DFT results

hybrid DFT (HSE06) run on SnTiSe₄ (C2/m) finished: calculated energy band gap = 0.00 eV
hybrid DFT (HSE06) run on AgInS₂ (R3̄m), at 16 GPa finished: calculated energy band gap = 0.71 eV [lab value: AgInS2 (I-42d) at ambient pressure: band gap 1.87 eV (300 K)]
HSE12 run on Zr₂₇O₄₉ (P3m1), +0.8% biaxial strain in the (11-20) plane finished: calculated energy band gap = 0.67 eV
DFT (r2SCAN) run on La2Zr2SiO9 (C2/m) finished: calculated energy band gap = 4.34 eV
GW (G0W0@PBE) run on CaCd₂P₂ (P3̄m1) finished: calculated energy band gap = 1.53 eV [lab value: band gap 1.58 eV (powder, photoluminescence)]
PBEsol+DMFT run on Sr₂FeMoO₆ (I4/m) finished: calculated energy band gap = 0.00 eV [lab value: band gap 0 eV (tetragonal double perovskite, metallic, no gap)]
HSE12 run on Fr3CuAg2Bi2 (C2/m), C2/m order with 67% unlike pairs finished: calculated energy band gap = 1.63 eV
r²SCANh run on Na₂HfF₆ (Immm) finished: calculated energy band gap = 8.22 eV
PBEsol+DMFT run on Sc₃Rh₂Pt (P4/mmm), -2% biaxial strain in the (001) plane finished: calculated energy band gap = 0.00 eV
hybrid DFT (HSE06) run on monoclinic CdSiO₃, +2% uniaxial strain along [010] finished: calculated energy band gap = 4.40 eV [lab value: unstrained CdSiO3 (P21/c): band gap 5.1 eV (powder, 10 K, synchrotron UV-VUV luminescence excitation edge)]
DFT-LDA run on Ti₃S₅Te (P31m) finished: calculated energy band gap = 0.00 eV
mTASK run on Mo3GaC2 (P63/mmc), on the lattice of V3GaC2 finished: calculated energy band gap = 0.00 eV
DFT (r2SCAN) run on V2CrCu (P4/mmm) finished: calculated energy band gap = 0.00 eV
DFT-LDA run on KIBr (Cm) finished: calculated energy band gap = 1.25 eV
r²SCAN+rVV10 run on A15 Cr3Pt (Pm-3n), at 5 GPa finished: calculated energy band gap = 0.00 eV
r²SCAN+D3(BJ)-ATM run on ZrTi₅Ga₂O₂ (Amm2) finished: calculated energy band gap = 0.00 eV